LDA run on C15 ZrCo2 (Fd-3m) finished: mean atomic volume = 12.8 A^3/atom; vs observed: volume = 13.89 Å³/atom (diffraction)
HSEsol run on Hf₂Ir₃CuSi₄ (#115) finished: mean atomic volume = 15.0 A^3/atom
HSE06+D3(BJ) run on NbMo₂S₃Se₃ (#8) finished: mean atomic volume = 18.0 A^3/atom
r2SCAN run on HfTaZr (P4/nmm) finished: mean atomic volume = 21.0 A^3/atom
MS2 run on AuGeSb (#216), [110] axis strained uniaxially by +2% finished: mean atomic volume = 22.8 A^3/atom
HSE06 run on MgPt₂ (#62) finished: mean atomic volume = 15.3 A^3/atom
PBEsol run on CaCuAs (I41md) finished: mean atomic volume = 19.7 A^3/atom
PBEsol run on Y₄BiSb₃ (#65), at 1 GPa finished: mean atomic volume = 28.6 A^3/atom
PET-OMat-S (machine-learned potential) run on Ta₂Co₃Ir (#166) finished: mean atomic volume = 13.5 A^3/atom
r2SCAN run on Ba₃CaRu₂O₉ (#164) finished: mean atomic volume = 13.8 A^3/atom; vs observed: Ba3CaRu2O9 (P63/mmc): volume = 14.60 Å³/atom (diffraction)
r2SCAN run on α-silver gallium oxide (#166), [0001] axis strained uniaxially by +0.8% finished: mean atomic volume = 12.1 A^3/atom; vs observed: unstrained AgGaO2 (Pna21): volume = 13.59 Å³/atom (293 K, diffraction)
optPBE-vdW run on Ir5Au (P4/mmm) finished: mean atomic volume = 15.3 A^3/atom
GFN1-xTB (tight binding) run on In2Al3AsP4 (R3m), +1.6% biaxial strain in the (0001) plane finished: mean atomic volume = 23.8 A^3/atom
WC run on zinc-blende beryllium sulphide, +1.5% equibiaxial strain in (111) finished: mean atomic volume = 14.6 A^3/atom
PBEsol run on Zr₅VC₆ (#12), -0.75% equibiaxial strain in (001) finished: mean atomic volume = 11.9 A^3/atom
rev-vdW-DF2 run on Sn₃SSe₃Te₂ (#156), P3m1 ordered phase, 25% dissimilar pairs finished: mean atomic volume = 27.5 A^3/atom